IrCs4S4 in C2/m (uniaxially strained by +1.5% along [100]) was studied in PET-OMat-S+D3(BJ) (machine-learned potential) (remark: not the ground state), where its cell volume per atom equals 35 Å3/atom.
Within MACE-MPA-0 (machine-learned potential), body-centered cubic V ((111) biaxial strain, ε = +2%) is found to have a cell volume per atom of 13 Å3/atom. Measurements on unstrained V (Im-3m) find a volume of 13.86 Å³/atom (diffraction).
Within HISS, ZnCu2Pt2 in R-3m is found to have a cell volume per atom of 14 Å3/atom.
C28H22O2S4 in P21/c (3 GPa) was studied in r2SCAN+D3(BJ)-ATM, where its cell volume per atom equals 9 Å3/atom. In the lab, C28H22O2S4 (P21/c) at ambient pressure shows a volume of 10.96 Å³/atom (173 K, diffraction).
Within DFT (PBEsol), Ir2B3 in P63/mmc is found to have a cell volume per atom of 10 Å3/atom.
Pt3NbTa in P4mm was studied in DFT (PBEsol), where its cell volume per atom equals 16 Å3/atom.
Within PET-OMat-S (machine-learned potential), Si3Ge5 in P-43m is found to have a cell volume per atom of 22 Å3/atom.
Nb2Y2SiO9 in C2/m was studied in SevenNet-0 (machine-learned potential), where its cell volume per atom equals 13 Å3/atom.
Sn2Cu3Pd4 in C2/m ((100) biaxial strain, ε = +2%) was studied in hybrid DFT (HSE06), where its cell volume per atom equals 15 Å3/atom.
Within DFT (LDA), ZrTe5 in Cmcm (uniaxially strained by -0.75% along [001]) is found to have a cell volume per atom of 32 Å3/atom.
AgCuGeS3 in Cm ((001) biaxial strain, ε = -1.5%) was studied in SevenNet-l3i5 (machine-learned potential), where its cell volume per atom equals 20 Å3/atom.
Within r2SCAN+D3(BJ), Sn3Cu2Ag4Au3 in P3m1 is found to have a cell volume per atom of 18 Å3/atom.
Within DFT (LDA), SnGe3S4 in Pmmm (1 GPa) is found to have a cell volume per atom of 19 Å3/atom.
Within DFT (r2SCAN), Mn5Ni in Pmmm is found to have a cell volume per atom of 10 Å3/atom.
C4H16B5NO11 in P1 ((001) biaxial strain, ε = +1.5%) was studied in HSE06+D3, where its cell volume per atom equals 9 Å3/atom. In experiments on unstrained C4H16B5NO11 (P1), the volume is 9.50 Å³/atom (120 K, diffraction).
Cs2LiCoC6N6 in Fm-3m was studied in DFT (r2SCAN), where its cell volume per atom equals 18 Å3/atom.